C15 LuRh2 in Fd-3m was studied in rev-vdW-DF2, where its volume equals 17.0 Å³/atom. When it is measured, the volume is 16.99 Å³/atom (diffraction).

Within B3LYP, Fe2SiO4 in Pnma is found to have a volume of 11.3 Å³/atom. Measurements on it find a volume of 10.96 Å³/atom (296 K, diffraction).

Within PBE0, Li2SO4·H2O in P21, No. 4 is found to have a volume of 10.5 Å³/atom. As measured, Li2SO4·H2O (P21) has a volume of 10.33 Å³/atom (diffraction).

barium zinc fluoride in Cmc21, No. 36 was studied in r²SCAN, where its volume equals 14.8 Å³/atom. In the lab, it shows a volume of 14.79 Å³/atom (50 K, diffraction).

thio-LISICON Li4GeS4 (on the r2SCAN structure) was studied in DD-r2SCANH with spin-orbit coupling, where its calculated band gap equals 4.53 eV. As measured, Li4GeS4 (Pnma) has a band gap of 4.13 eV (orthorhombic).

LiEuPSe4 in Ama2, No. 40 was studied in vdW-DF3-opt2, where its formation energy equals -0.90 eV/atom.

Within revTPSS, NaCl-type rubidium iodide is found to have an elastic constant C33 of 21.6 GPa, an elastic constant C44 of 2.9 GPa and an elastic constant C66 of 2.9 GPa. As measured, it has a C44 of 2.8 GPa (295 K).

bismuth zinc oxyborate in Pba2, No. 32 was studied in GGA-PBEsol, where its lattice constant a equals 10.795 Å, its lattice constant b equals 10.949 Å and its lattice constant c equals 4.895 Å. In the lab, it shows a = 10.823, b = 11.016, c = 4.884 Å (293 K, diffraction, on the paper's own axes).

Within vdW-DF2, BiCu3S3 in P212121 (remark: it relaxed far from the starting structure) is found to have a formation energy of -0.32 eV/atom. Experimentally, BiCu3S3 (P212121) has a formation enthalpy of -209.9 kJ/mol (298 K, EMF).

Within vdW-DF3-opt2, rhodochrosite (manganous carbonate) is found to have an elastic constant C33 of 121 GPa, an elastic constant C44 of 41.5 GPa and an elastic constant C66 of 60.2 GPa. In experiments on it, the C33 is 133 GPa (Brillouin scattering), the C44 is 44.5 GPa (Brillouin scattering) and the C66 is 66 GPa (Brillouin scattering).

D0a NbNi3 was studied in HSE06+D3, where its formation energy equals -0.27 eV/atom. Experimentally, it has a formation enthalpy of -127.2 kJ/mol, or -0.3296 eV/atom (powder, calorimetry).

Within PBE0, rock-salt potassium bromide is found to have a TO phonon at Γ of 105 cm⁻¹. In experiments on it, the zone-centre TO phonon is 113 cm⁻¹ (rock-salt, single crystal, from assignment of second-order Raman spectra).

Within HSE, monoclinic samarium sesquioxide (on the r2SCAN structure) (remark: 4f levels left out) is found to have a calculated band gap of 5.19 eV. When Sm2O3 (B-form, C2/m) is measured, the optical gap is 5.04 eV (film, 298 K, UV absorption edge).

rock-salt lithium chloride in Fm-3m, No. 225 was studied in MS2, where its longitudinal speed of sound equals 5.71 km/s, its transverse speed of sound equals 3.37 km/s and its Debye temperature equals 436 K. In the lab, it shows a longitudinal speed of sound of 5.26 km/s (NaCl structure, polycrystal, derived from elastic constants and density, VRH average), a transverse speed of sound of 3.046 km/s (rock salt, 295 K, Hill average of single-crystal constants, ultrasonic pulse) and a Debye temperature of 420 K (from measurements near half the Debye temperature).

cadmium monoxide in Fm-3m, No. 225 was studied in revPBE+D3 (remark: the same as its TO mode, since it is a metal in this method), where its LO phonon at Γ equals 254 cm⁻¹. When it is measured, the zone-centre LO phonon is 65.5 meV.

iron pyrite (ferrous disulfide) was studied in revTPSS, where its net magnetic moment equals 0.00 μB/atom.

isoferroplatinum (FePt3) was studied in PBE0, where its volume equals 14.8 Å³/atom. As measured, it has a volume of 14.42 Å³/atom (diffraction).

Within r2SCAN+D3, 2H-stannic sulfide is found to have a static dielectric constant of 13.1. Experimentally, SnS2 (P-3m1) has a static permittivity of 17.8 (in the basal plane, infrared reflectivity).

Within HSE, melilite-type Ca2ZnSi2O7 is found to have a calculated least direct gap of 6.26 eV.

RbSc(SeO3)2 in P63mc was studied in revPBE+D3, where its formation energy equals -1.71 eV/atom.

Within GGA-PBEsol, C14 YOs2 is found to have a lattice constant a of 5.263 Å and a lattice constant c of 8.777 Å. In experiments on YOs2 (P63/mmc), a = 5.303, c = 8.786 Å (MgZn2 type).

trimanganese silicide in Fm-3m, No. 225 was studied in GGA-PBE, where its lattice constant a equals 5.644 Å. In experiments on Mn3Si (Fm-3m), a = 5.726 Å (DO3, powder, X-ray diffraction).

HoAu3 in Pmmn, No. 59 was studied in PBE0, where its formation energy equals -0.74 eV/atom.

bromellite (beryllium monoxide) was studied in DFT-LDA (remark: without LO-TO splitting), where its highest zone-center phonon frequency equals 895 cm-1. Experimentally, BeO (P63mc) has a highest zone-centre phonon of 1097 cm⁻¹ (bromellite, Raman).